Calculated properties

[RPA@r²SCAN] Cr3N [P6322]: heat of formation = -0.3 eV/atom
[r²SCAN+D3(BJ)] AgCuGa4 [#123]: average volume per atom = 17 Å3/atom
[DFT (PBEsol)] BrFr6IO2 [#187]: heat of formation = -1.3 eV/atom
[HSE06 hybrid DFT] BCoPtY2 [#123], ε_biax = +3% in the (110) plane, all other strains zero: calculated energy gap = 0.0 eV
[rVV10] 3R-tantalum(IV) sulfide [#160] (remark: without LO-TO splitting): top zone-centre optical mode = 384 cm⁻¹; vs experimental value: TaS2 (2H, P63/mmc): highest zone-centre phonon 404 cm⁻¹ (single crystal, 300 K, Raman spectroscopy)
[rSCAN] BrCl5GeKTl [#44]: conduction-band effective mass = 0.46 mₑ
[r²SCAN+SOC] S5Sb4Te [#12]: average volume per atom = 35 Å3/atom
[EAM (force field)] Pt7Ni [Fm-3m]: Voigt–Reuss–Hill shear modulus = 73.69 GPa, Young's modulus (Voigt–Reuss–Hill average) = 203.3 GPa, second-order elastic constant C11 = 349.8 GPa, second-order elastic constant C12 = 247.6 GPa, second-order elastic constant C44 = 94.14 GPa, ν_VRH = 0.380
[DFT (PBEsol)] O8Rb2Se2Sr [#166]: second-order elastic constant C44 = 19.00 GPa, ν_VRH = 0.305, polycrystalline P-wave velocity = 3.759 km/s, polycrystalline shear wave velocity = 1.991 km/s, ΘD (elastic) = 262.5 K
[HSE06 hybrid DFT] Sn2PbSi [P-6m2] (remark: without LO-TO splitting): top zone-centre optical mode = 411 cm⁻¹
[DFT (PBEsol)] InGa3AlSb5 [Imm2] (remark: without LO-TO splitting): top zone-centre optical mode = 321 cm⁻¹
[OFR2] AgCu2Ta [#123]: heat of formation = 0.1 eV/atom
[DFT-LDA] Hg3ZnTe4 [Amm2]: average volume per atom = 32 Å3/atom
[r2SCAN meta-GGA] zirconium molybdate [#15], uniaxial ε_[100] = +2%, ε⊥ = 0: calculated energy gap = 3.3 eV
[HSE06 hybrid DFT] Ag2RuSc3 [#123], uniaxially strained by +1% along [001]: average volume per atom = 19 Å3/atom
[rev-vdW-DF2] Al6CoIr2Ti3 [#65], at p = 10 GPa: electronic density of states near the Fermi level (within about 0.4 eV) = 0.624 states/eV per atom
[DFT (PBEsol)] Ga2TaV [#38], ε_biax = +1.6% in the (001) plane, all other strains zero: electronic density of states near the Fermi level (within about 0.2 eV) = 0.384 states/eV per atom, average Fermi velocity = 3.321 10⁵ m/s, E_strained − E_unstrained = 8.906 meV atom⁻¹, average of the two in-plane principal stresses (tension taken as positive) = 5.702 GPa
[DFT (PBEsol)] Ba2Zn2Sb2O [P63/mmc] (remark: doubtful: two programs disagree under PBEsol): static dielectric constant ε0 = 21
[MS-PBEl] Zr3In [Pm-3n]: electronic density of states near the Fermi level (within about 0.2 eV) = 1.100 states/eV per atom
[r2SCAN meta-GGA] Ti3W5 [#6]: electrical resistivity at 300 K = 108 micro-ohm cm
[vdW-DF-cx] Si2TiV2Zr [#99] (remark: doubtful: it includes the strain energy of another functional's geometry): heat of formation = -0.7 eV/atom
[HSE06 hybrid DFT] Sc2CH2 [P-3m1], -0.5% biaxial strain in the (0001) plane: calculated energy gap = 0.0 eV
[MACE-MPA-0 (machine-learned potential)] AlLiSe4Zn2 [#121]: average volume per atom = 24 Å3/atom
[AM05] BeCd2Se3 [#156]: directional harmonic mean hole mass ⟨1/mh*⟩⁻¹ = 0.280 mₑ